* ZnTe2O5 (Pbcn, no. 60): HSE06 calculated VBM–CBM gap 3.34 eV
* perovskite samarium manganite: r2SCAN (remark: 4f moments left out) magnetic moment per atom 0.00 μ_B/atom
* In2BaTe4 (Cccm, no. 66): r2SCAN+rVV10, averaged at 300 K avg. mh* 0.84 mₑ
* AlNi2Lu2 (Immm, no. 71): r2SCAN spin polarization of the current (negative for minority spin) 0.0 %, ħω_p (minimum over directions) 2.82 eV, max. eigenvalue of the ωp tensor 5.59 eV, ρ × λ 13.9 10⁻¹⁶ Ω m², ρ0λ along the optimal transport axis 9.3 10⁻¹⁶ Ω m², ρλ along the worst axis 27.3 10⁻¹⁶ Ω m²
* rock-salt sodium iodide(110): r2SCAN+rVV10 surface energy σ 0.28 J m⁻²
* MoTa2SnS6 (P-6m2, no. 187), wavelength: 633, thickness: 10: r2SCAN colour coordinate b* -10, chroma C* 10, total solar absorptance of a smooth, flat surface 60 %, light transmittance τv of a layer of thickness 10 nm under daylight illumination 51 %, energy width of the hyperbolic regime 0.25 eV, absolute reflectance anisotropy between polarizations at 633 nm 4 points
* alpha-NaFeO2-type BiKSe2: DD-r2SCANH with spin-orbit coupling calculated VBM–CBM gap 1.41 eV; vs expt.: band gap 1.09 eV (powder, diffuse reflectance)
* Be2Th3Ge3H (P-62m, no. 189): r2SCAN magnetic moment per atom 0.00 μ_B/atom
* CuLaS2 (P21/c, no. 14): r2SCAN high-frequency dielectric constant ε∞ 8.31
* Li5Na3Si2O8 (I41, no. 80): r2SCAN mass density 2.50 g/cm³, energy above the convex hull of competing phases 25 meV/atom, cohesive energy Ec 4.85 eV atom⁻¹
* MoCs2Br6 (I4/mmm, no. 139): r2SCAN+rVV10 magnetic moment per atom 0.00 μ_B/atom
* ReBe4Ge (F-43m): PBEsol mass density 8.36 g/cm³, density of states at the Fermi energy 0.42 per eV per atom
* BaLiHSe (P4/nmm, no. 129): r2SCAN magnetic moment per atom 0.00 μ_B/atom
* Na3Sm2B3O9 (C2, no. 5): r2SCAN mass density 4.61 g/cm³
* cadmium hydroxide (Cd(OH)2) (P-3m1, no. 164): the Bethe-Salpeter equation (on r2SCAN's bands) Bethe-Salpeter binding energy Eb of the first singlet exciton 0.486 eV, exciton singlet–triplet splitting 54.0 meV
* IrCa4Li3N4 (Pmmm, no. 47): a learned potential, harmonic, on a structure that the potential relaxed and DFT didn't frequency of the softest zone-centre optic mode with a machine-learning interatomic potential (negative when imaginary) 62 cm⁻¹, MLIP highest zone-center phonon frequency without the non-analytical correction 940 cm⁻¹, MLIP-predicted frequency of the softest cell-doubling mode (negative for an unstable mode) 30 cm⁻¹, largest imaginary phonon frequency from a machine-learning potential (given as negative, 0 if none) 0 cm⁻¹, mean phonon frequency ⟨ω⟩ (MLIP) 325 cm⁻¹, edge ratio ν_high/ν_low of the lowest-lying vibrational band gap predicted by an ML potential (1 for a gapless spectrum) 1.08
* ZnHg3S2Cl4 (P63mc, no. 186): r2SCAN magnetic moment per atom 0.00 μ_B/atom
* CrMnTe2 (P42/mmc, no. 131): r2SCAN+rVV10 mean atomic volume 30.3 A^3/atom
* PbBiTeI3 (P3m1): vdW-DF3-opt2 mean atomic volume 39.7 A^3/atom
* AlGaY3Si4 (P3m1, no. 156): PBEsol formation enthalpy -0.66 eV atom⁻¹
* ZnRh2Mg (Fm-3m, no. 225): PBEsol electrical resistivity due to phonon scattering at 300 K along the least resistive direction 6.63 micro-ohm cm, maximum-to-minimum directional resistivity ratio 1.00, phonon-limited electrical resistivity at 77 K from the Ziman formula 1.22 micro-ohm cm, phonon-limited TCR at 300 K 0.35 % per K, electron momentum relaxation time at 300 K (Drude model) 16.2 fs, plasma frequency (PBEsol) 6.75 eV
* ThRh3B2 (P6/mmm): r2SCAN+rVV10, from the Fermi surface mean free-carrier plasma frequency ωpl 5.19 eV
* α-alane (aluminum hydride): r2SCAN mass density 1.49 g/cm³, energy above the convex hull of competing phases -69 meV/atom, cohesive energy Ec 2.72 eV atom⁻¹; vs expt.: density 1.48 g/cm³, cohesive energy 2.67 eV per atom
* potassium trithiostannate (K2SnS3) (Cmc21, no. 36), gap: HSE06, wavelength: 589, thickness: 500: r2SCAN+rVV10 with independent particles and HSE06's gap independent-particle electronic dielectric constant 4.25